PBE predicts that IrZrGe (Pnma) has a formation energy of -0.9 eV/atom.
HSE06 gives ZnLi2SiSe4 (I-4) a calculated band gap of 3.8 eV.
In the lab, VMoO5 (P4/n) shows a band gap of 1.6 eV (photoacoustic spectroscopy). r²SCAN+U predicts that vanadyl molybdate (VMoO5) (P4/nmm) has a calculated least direct gap of 1.76 eV.
r2SCAN gives PdAg2Cl5 (P-1) a formation energy of -0.6 eV/atom.
PBEsol gives Cr3GeN (P-42_1m) a formation energy of -0.4 eV/atom.
HSE06 predicts that ScTmTeS2 (Imm2) (remark: 4f levels left out) has a calculated least direct gap of 2.48 eV.
Experiment gives Rb1.5Na0.5MoO4 (P-3m1) an optical gap of 4.84 eV (UV-vis-NIR diffuse reflectance edge). HSE06 predicts that ordered Rb1.5Na0.5MoO4 (P-3m1) has a calculated least direct gap of 6.11 eV.
Experiment gives Cd4GeS6 (Cc) a volume of 23.09 Å³/atom (diffraction). HSEsol predicts that cadmium thiogermanate (Cd4GeS6) (Cc) has a volume of 23 Å³/atom.
r2SCAN gives NbNiS2 (P6_3mc) a density of 5.71 g/cm³, an energy above competing phases of 17 meV/atom, a cohesive energy of 5.22 eV/atom and a states at Fermi level of 0.57 per eV per atom.
Experimentally, CsF (Fm-3m) has a formation enthalpy of -553.5 kJ/mol (cubic, 298 K). r²SCAN+rVV10 gives rock-salt CsF (Fm-3m) a formation energy of -2.9 eV/atom.
r2SCAN gives Li2Mn4CdP4 (P-4m2) a volume of 18 Å³/atom.
r²SCAN+D4 predicts that BiF5 (Immm) has a formation energy of -1.9 eV/atom.
r²SCAN+rVV10 predicts that K2MnCr2Te5 (P3m1) (remark: the magnetic order is undecided) has a magnetic moment of 1.1 μB/atom.
r2SCAN gives Sc2MgAlC4 (Immm) a shear modulus of 114 GPa and a Young's modulus of 274 GPa.
HSE06 gives CsAu(CN)2 (R-3m) a calculated least direct gap of 3.97 eV.
r²SCAN+rVV10 predicts that CuLi2N (Pnma) has a volume of 10 Å³/atom.
the learned potential PET-OMATPES, at its own relaxed structure and not DFT's predicts that Mn3Bi2O8F2 (C2) has a volume in a learned potential, at its own relaxed structure of 12.69 Å³ per atom, a formation energy in a learned potential, at its own relaxed structures of -1.952 eV per atom and an energy above rivals in a learned potential, at its own relaxed structures of 34 meV per atom.
r2SCAN predicts that CrTaTiB6 (P-6m2) has a formation energy of -0.7 eV/atom.
r2SCAN gives V2MnS4 (C2/m) a volume of 17 Å³/atom.
AFQMC on cohesion (against r²SCAN) predicts that Cu2ZnCl4 (I-42m) has a correction by AFQMC to the cohesive energy of 0.03 eV per atom.
r²SCAN+U gives MnTlF4 (C2/c) a volume of 15 Å³/atom.
PBE predicts that zinc thioindate (ZnIn2S4) (Cmmm) has a formation energy of -0.4 eV/atom.
r2SCAN gives Na2CrMoS4 (R-3m) a largest atomic moment of 2.76 μB, a magnetisation of 0.00 T and a lead of parallel spins over the best other order of -75 meV per magnetic atom.
PBE predicts that ordered Gd4Mg0.5Zn0.5 (P4/mmm) has a density of 7.44 g/cm³, an energy above competing phases of 15 meV/atom, a cohesive energy of 3.28 eV/atom and a states at Fermi level of 1.30 per eV per atom.